First-principles data

r2SCAN meta-GGA gives CdZn(SeCN)4 (I-4) a theoretical least direct gap of 3.77 eV.
HSE06 hybrid DFT gives alpha-TeI (P-1) a theoretical least direct gap of 1.44 eV. As measured, it has an optical gap of 1.32 eV (α, single crystal, 300 K, allowed transition, optical absorption).
HSE06 hybrid DFT gives Ba5Re3O15Br (P6_3cm) a theoretical least direct gap of 4.09 eV.
r2SCAN+rVV10 predicts that CuBC4N4 (P-43m) has a theoretical least direct gap of 3.60 eV.
HSE06 hybrid DFT gives Na2Ni3S4 (P1) a theoretical least direct gap of 1.61 eV.
HSE06 hybrid DFT gives FeSbS (P2_1/c) a theoretical least direct gap of 1.66 eV.
HSE06 hybrid DFT gives Na2AlRhO4 (C2/m) a theoretical least direct gap of 3.70 eV.
HSE06 hybrid DFT gives RbNaBe2F6 (P1) a theoretical least direct gap of 9.55 eV.
HSE06 hybrid DFT gives K2Sn(BO3)2 (R-3m) a theoretical least direct gap of 4.31 eV and a theoretical band gap with spin-orbit coupling of 4.31 eV.
HSE06 hybrid DFT predicts that LiCa2LuSe4 (Cmmm) has a theoretical least direct gap of 2.78 eV.
HSE06 hybrid DFT gives AcPO4 (Cmcm) a theoretical least direct gap of 7.14 eV.
r2SCAN+U gives Li7Mn2O6F3 (R-3) a theoretical least direct gap of 3.02 eV.
HSE06 hybrid DFT gives Al2Se3 (Cc) a theoretical least direct gap of 2.92 eV, a density of 3.79 g/cm³ and an energy above competing phases of 16 meV/atom. Experiment gives it a band gap of 3.1 eV and a density of 3.91 g/cm³ (monoclinic).
HSE06 hybrid DFT predicts that CClF3 (Cmc2_1) has a theoretical least direct gap of 8.60 eV.
r2SCAN+D4 predicts that ThTe2Cl2 (P-1) has a theoretical least direct gap of 1.34 eV.
HSE06 hybrid DFT gives HgAuF5 (P-1) a theoretical least direct gap of 3.98 eV.
HSE06 hybrid DFT predicts that CsGeBr2Cl (Cmc2_1) has a theoretical least direct gap of 3.90 eV.
r2SCAN meta-GGA predicts that rhombohedral NaAsF6 has a theoretical least direct gap of 6.58 eV.
r2SCAN meta-GGA gives Na2SbO(PO4) (P4/nmm) a theoretical least direct gap of 4.06 eV.
r2SCAN meta-GGA predicts that Ra3Ho4O9 (R-3c) (spin-unpolarized) (remark: 4f levels left out) has a theoretical least direct gap of 3.99 eV.
r2SCAN+rVV10 gives KAsF6 (P312) a theoretical least direct gap of 6.83 eV.
HSE06 hybrid DFT gives Cu2Al2Se3S (C2) a theoretical least direct gap of 2.47 eV.
HSE06 hybrid DFT predicts that Li2ZrMoO6 (R3) has a theoretical least direct gap of 4.31 eV, a density of 4.61 g/cm³ and an energy above competing phases of 127 meV/atom.
HSE06 hybrid DFT predicts that Tl3InCl4 (Pmmn) has a theoretical least direct gap of 2.57 eV.
HSE06 hybrid DFT predicts that GeSi2N4 (P2_1/m) has a theoretical least direct gap of 5.46 eV, a density of 3.99 g/cm³ and an energy above competing phases of 8 meV/atom.
HSE06 hybrid DFT gives La2MgSi3O10 (P-1) a theoretical least direct gap of 6.72 eV.
HSE06 hybrid DFT predicts that CsIrF6 (R-3) has a theoretical least direct gap of 2.02 eV and a theoretical band gap with spin-orbit coupling of 1.94 eV.
HSE06 hybrid DFT gives NaSbO2 (C2/c) a theoretical least direct gap of 2.72 eV and a density of 4.47 g/cm³.
HSE06 hybrid DFT gives KInW2O8 (P-3m1) a theoretical least direct gap of 6.33 eV.
HSE06 hybrid DFT predicts that β-GeS2 (P21/c) has a theoretical least direct gap of 3.47 eV.
r2SCAN meta-GGA predicts that Li5O(OH)3 (Ama2) has a theoretical least direct gap of 4.56 eV.
HSE06 hybrid DFT gives Li2CaTa2O7 (I4/mmm) a theoretical least direct gap of 4.19 eV.